Q: What does PBE give for C3Mo2Nb3Ta (P3m1)?
A: The volume per atom is 13.6 Å^3/atom.

Q: What does optB88-vdW give for SSeW (P-3m1) ((0001)-plane biaxial strain: -1%)?
A: The calculated VBM–CBM gap is 0.27 eV.
As measured, SSeW (P3m1) has an optical gap of 1.84 eV (film, 1 layer, photoluminescence band centre).